{"compound": "SrCd2Ge2", "space_group": "I4/mmm, tetragonal", "system": "neutral Cd-on-Ge antisite defect, 25-atom supercell, elemental reference states", "method": "PET-OMat-S (machine-learned potential)", "ΔEf [eV]": 0.0}
{"compound": "MnSbS2Cl(010) slab", "space_group": "Pnma, orthorhombic", "system": "7.5-Å-thick slab", "method": "HSE", "remark": "not the ground state", "ionisation energy [eV]": 6.3}
{"compound": "Ti2Pd9Al", "space_group": "P4/mmm, tetragonal", "system": "Pb replacing Al, 1 of 4 replaced", "method": "mBEEF", "electronic DOS in a window of about ±0.4 eV centered on the Fermi energy [states/eV per atom]": 0.431}
{"compound": "HgZn2CdS4", "space_group": "Pm", "method": "PBEsol+D3", "remark": "doubtful: it includes the strain energy of another functional's geometry", "HgZn3S4–HgCd3S4 mixing energy (Amm2 endmembers as reference) [meV/atom]": 16.39}
{"compound": "Sr2Ag2In", "space_group": "C2/c", "system": "(010) surface, 12.2 Å film", "method": "DFT-LDA", "vacuum work function [eV]": 2.4}
{"compound": "Li2PdSb", "space_group": "F-43m, cubic", "system": "neutral Pd vacancy, 32-atom supercell", "method": "r²SCAN", "mean outward relaxation of the nearest neighbours around the defect [Å]": -0.052, "largest displacement magnitude among host-lattice atoms [Å]": 0.117}
{"compound": "Mg2NbSb3", "space_group": "Cmcm, orthorhombic", "method": "r²SCAN", "remark": "doubtful", "589 nm refractive index": 2.981}
{"compound": "ScNiGe(010) slab", "space_group": "Pnma, orthorhombic", "system": "4.0-Å-thick slab", "method": "HSE", "computed band gap [eV]": 0.3}
{"compound": "RbAu2AsS4", "space_group": "I222", "system": "(100) surface, 9.3 Å film", "method": "GGA-PBEsol", "computed minimum direct band gap [eV]": 0.830}
{"compound": "Li4TeSeO8", "space_group": "P222_1, orthorhombic", "method": "SOGGA", "remark": "doubtful", "directionally averaged hole effective mass (harmonic mean) [m0]": 3.537}
{"compound": "Cd4STe3", "space_group": "R3m, rhombohedral", "system": "neutral Te vacancy (site 1 of 3), 32-atom supercell", "method": "HSE", "computed widest band gap in the vicinity of the Fermi level [eV]": 1.092, "computed HOMO-LUMO gap [eV]": 1.092}
{"compound": "TaN", "space_group": "P-62m, hexagonal", "method": "r²SCAN", "atomic volume [A^3/atom]": 11, "lab value": "volume = 11.34 Å³/atom (diffraction)"}